We ran DFT-PBEsol on hexagonal CsAu$_{2}$ intermetallic (P6/mmm) and found that its volume is 31.9 Å³/atom.

We ran DFT (LDA) on tetragonal Al$_{3}$SbAs$_{2}$ (I$\bar{4}$m2) and found that its calculated band gap is 1.07 eV.

When NaTl-type LiZn (Fd-3m) is calculated with PET-OMat-S (machine-learned potential), the volume is 14.6 Å³/atom. Measurements on it find a volume of 15.14 Å³/atom (diffraction).

When trigonal tantalum titanium carbide (TaTiC) (P3m1) is calculated with WC, the density of states within about 0.2 eV of the Fermi level is 0.983 states/eV per atom and the mean Fermi velocity is 2.658 10⁵ m/s.

We ran DFT-PBEsol on trigonal RuIrAlCu intermetallic (P3m1) (remark: without LO-TO splitting) and found that its top optical phonon is 352 cm-1.

We ran MACE-MPA-0 (machine-learned potential) on L10 TiGa (P4/mmm) and found that its bulk modulus is 122 GPa.

When tetragonal sodium zinc phosphide (NaZnP) (P4/nmm) is calculated with DFT-PBEsol (remark: without LO-TO splitting), the top optical phonon is 296 cm-1.

We ran DFT-PBEsol on NaCl-type CaTe (-3% biaxial strain in the (111) plane, other dimensions held) and found that its energy relative to the unstrained cell is 17.65 meV/atom and its mean in-plane stress, positive in tension is -3.198 GPa.